Computed values

Task: estimate the DFT-HSE06 result for NaBrO3 (P213).
Answer: computed direct gap E<sub>g</sub>^dir 6.57 eV

Task: estimate the PBE0 result for cubic BaO<sub>3</sub>Ti (Pm-3m).
Answer: computed band gap 4.00 eV
When it is measured, the band gap is 3.41 eV (thermal gap from high-temperature equilibrium conductivity (above 600 C), conductivity minimum vs PO2).

Q: What does HSEsol give for alpha-Bi2O3 (P21/c)?
A: The cell parameter a is 5.796 angstrom, the cell length b is 8.150 angstrom, the unit cell dimension c is 7.434 angstrom and the angle between the a and c axes is 112.90 degrees.
When Bi2O3 (P21/c) is measured, a = 5.849, b = 8.166, c = 7.51 Å (monoclinic alpha, P21/c setting, on the paper's own axes).

Q: What does DFT-PBEsol give for BiGeRbS<sub>4</sub> (P2<sub>1</sub>/c)?
A: The cell length b is 6.748 angstrom and the angle between the a and c axes is 107.86 degrees.

Q: What does rev-vdW-DF2 give for TeTl<sub>2</sub> (C2/c)?
A: The mean atomic volume is 33.8 Å³ per atom.
In the lab, it shows a volume of 32.68 Å³/atom (293 K, diffraction).

Q: What does DFT-HSE06 give for hexagonal CdSe?
A: The ΔH<sub>f</sub> is -0.76 eV atom⁻¹.
Experiment gives it a formation enthalpy of -32.6 kcal/mol, or -0.707 eV/atom (300 K).

Q: What does SCAN give for LuN (Fm-3m)?
A: The cell parameter a is 4.730 angstrom.
As measured, LuN (Fm-3m) has a = 4.766 Å (rock-salt).

Task: estimate the SCAN result for InNbO4 (P2/c).
Answer: ΔH<sub>f</sub> -2.52 eV atom⁻¹

Q: What does r²SCAN+D4 give for BiCuOSe (P4/nmm)?
A: The longitudinal velocity of sound is 3.93 km/s, the S-wave velocity V<sub>S</sub> is 2.01 km/s and the Debye temperature is 258 K.
When it is measured, the longitudinal speed of sound is 3.29 km/s (polycrystal, 295 K, ultrasonic pulse-echo), the transverse speed of sound is 1900 m/s, or 1.9 km/s (298 K) and the Debye temperature is 243 K (polycrystal, from elastic constants, from ultrasonic speeds of sound).

Q: What does G0W0@r²SCAN, plus r²SCAN's shift by spin-orbit coupling give for defect chalcopyrite CdIn2Te4 (I-4) (on the r2SCAN+rVV10 structure)?
A: The computed band gap is 1.60 eV.
In experiments on it, the band gap is 1.27 eV (optical absorption).

Q: What does r²SCAN+rVV10 give for kagome Fe<sub>3</sub>Sn<sub>2</sub> (R-3m)?
A: The m<sub>spin</sub>(Fe) is 2.59 μB.
In experiments on Fe3Sn2 (R-3m), the ordered moment is 2.1 μB (single crystal, for Fe, 5 K, saturation magnetization per Fe).

Q: What does B3LYP give for lithiophilite (LiMnO<sub>4</sub>P)?
A: The ΔH<sub>f</sub> is -2.47 eV atom⁻¹.

Task: estimate the rev-vdW-DF2 result for Ni2SiO4 (Fd-3m).
Answer: m<sub>spin</sub>(Ni) 1.54 μB
Experimentally, Ni2SiO4 (Pnma) has an ordered moment of 2.03 μB (for Ni, 2 K, neutron powder diffraction).

Q: What does PBE0 give for ZrSi2 (Cmcm)?
A: The cell parameter a is 3.684 angstrom, the cell length b is 14.754 angstrom and the unit cell dimension c is 3.647 angstrom.
As measured, ZrSi2 (Cmcm) has a = 3.72, b = 14.76, c = 3.67 Å (diffraction, on the paper's own axes).

Task: estimate the r²SCAN+D3 result for 1T-Se<sub>2</sub>Ti (remark: the same as without the splitting, since it is a metal in r²SCAN+D3).
Answer: maximum phonon frequency at Γ with the non-analytical term correction 305 1/cm

Q: What does HSEsol give for α-NbO<sub>2</sub> (I4<sub>1</sub>/a)?
A: The ΔH<sub>f</sub> is -2.73 eV atom⁻¹.
When it is measured, the formation enthalpy is -795 kJ/mol (298 K).

Task: estimate the DFT-r2SCAN result for Fe<sub>2</sub>SnV (Fm-3m).
Answer: m<sub>spin</sub>(Fe) 2.21 μB and m<sub>spin</sub>(V) 0.00 μB

Task: estimate the LAK result for D022 Ni<sub>3</sub>V (I4/mmm).
Answer: cell parameter a 3.541 angstrom and unit cell dimension c 7.242 angstrom
When it is measured, a = 3.55 Å (TiAl3 type (DO22)).

Q: What does PBE0 give for Na<sub>2</sub>O<sub>4</sub>S-V?
A: The mean atomic volume is 12.8 Å³ per atom.
Measurements on it find a volume of 12.67 Å³/atom (diffraction).

Task: estimate the MS2 result for A15 Nb3Pb (Pm-3n).
Answer: total magnetic moment per atom 0.00 μ_B/atom

Task: estimate the HSE06, corrected for spin-orbit coupling result for 2H-WSe2 (P63/mmc).
Answer: computed direct gap E<sub>g</sub>^dir 1.74 eV
In experiments on it, the smallest direct gap is 1.62 eV (300 K, piezoreflectance).

Q: What does PBE0 give for C15 HfV<sub>2</sub> (Fd-3m)?
A: The aggregate shear modulus is 70.5 GPa, the tensile modulus (isotropic) is 178 GPa, the isotropic Poisson's ratio is 0.261, the C<sub>11</sub> is 224 GPa, the C<sub>12</sub> is 52.5 GPa and the C<sub>13</sub> is 84.9 GPa.
In experiments on HfV2 (Fd-3m), the Poisson's ratio is 0.37 (300 K, ultrasonic), the C11 is 128 GPa (Laves C15, 200 K) and the C12 is 102 GPa (Laves C15, 200 K).

Q: What does PBE+D3 give for Ag2MoO4 (Fd-3m) (remark: D3 may have made this false)?
A: The cell parameter a is 9.317 angstrom.
When Ag2MoO4 (Fd-3m) is measured, a = 9.26 Å (spinel).

Task: estimate the DFT-HSE06 result for lacunar spinel AlS<sub>8</sub>V<sub>4</sub> (F-43m).
Answer: computed band gap 1.39 eV